First-principles data

Q: What does PBEsol give for Hf3N [R-3c, rhombohedral]?
A: The bulk elastic modulus is 160 GPa.

Q: What does PET-OMat-S (machine-learned potential) give for Sc5Sb4Bi [Immm, orthorhombic]?
A: The bulk elastic modulus is 61 GPa.

Q: What does PBEsol give for La2Zr3Zn2 [R3m, rhombohedral]?
A: The bulk elastic modulus is 66 GPa.

Task: estimate the PBEsol result for Ta3Ni4 [I4/mmm, tetragonal].
Answer: bulk elastic modulus 233 GPa

Task: estimate the rigid-ion Morse (force field) result for cubic SrTiO3 [Pm-3m].
Answer: bulk elastic modulus 169 GPa
In the lab, it shows a bulk modulus of 177 GPa (cubic perovskite, resonant ultrasound spectroscopy).

Q: What does SevenNet-0 (machine-learned potential) give for YInSe3 [P21/m]?
A: The bulk elastic modulus is 18 GPa.

Q: What does PBEsol give for SrSbAsO6 [P312, trigonal]?
A: The bulk elastic modulus is 107 GPa.

Q: What does PET-OMat-S (machine-learned potential) give for Nb16CuPt [Cmmm, orthorhombic]?
A: The bulk elastic modulus is 174 GPa.

Task: estimate the PBEsol result for Au7Cu2 [P-62m, hexagonal].
Answer: bulk elastic modulus 169 GPa

Task: estimate the SevenNet-0 (machine-learned potential) result for Sc6Ru5Ag [Immm, orthorhombic].
Answer: bulk elastic modulus 141 GPa

Q: What does r2SCAN give for NbCoPtAl [F222]?
A: The bulk elastic modulus is 193 GPa.

Task: estimate the EAM (force field) result for Ti2TaWCo8Ni4 [Fmm2, orthorhombic].
Answer: bulk elastic modulus 174 GPa

Task: estimate the SevenNet-0 (machine-learned potential) result for K2FeNiCl6 [C2, monoclinic].
Answer: bulk elastic modulus 9 GPa

Q: What does PET-OMAD-S (machine-learned potential) give for CaCuPtGe2 [I-4m2, tetragonal]?
A: The bulk elastic modulus is 94 GPa.

Q: What does PET-MAD-S 1.6 (machine-learned potential) give for In6P2As3Sb [P2/m, monoclinic]?
A: The bulk elastic modulus is 65 GPa.

Q: What does PBEsol give for Hf4Ni7PdSn4 [P-43m, cubic]?
A: The bulk elastic modulus is 170 GPa.

Task: estimate the PBEsol result for Zr2ZnSi [Amm2, orthorhombic].
Answer: bulk elastic modulus 135 GPa

Q: What does r2SCAN give for Na4In4As3P [P1, triclinic]?
A: The bulk elastic modulus is 32 GPa.

Q: What does MACE-MPA-0 (machine-learned potential) give for Ni5CuAu3 [Imm2, orthorhombic]?
A: The bulk elastic modulus is 154 GPa.

Task: estimate the r2SCAN+D3(BJ) result for HfS3 [P21/m].
Answer: bulk elastic modulus 46 GPa

Task: estimate the PBEsol result for Y2HfP3 [I4/mmm, tetragonal].
Answer: bulk elastic modulus 110 GPa

Q: What does PBEsol give for ScPd7As2 [I4/mmm, tetragonal]?
A: The bulk elastic modulus is 165 GPa.

Q: What does PET-OMat-S (machine-learned potential) give for Sr4Pd2LiCuAs4 [Imm2]?
A: The bulk elastic modulus is 54 GPa.

Q: What does rVV10 give for Sc2SbAsS6 [Pm, monoclinic]?
A: The bulk elastic modulus is 38 GPa.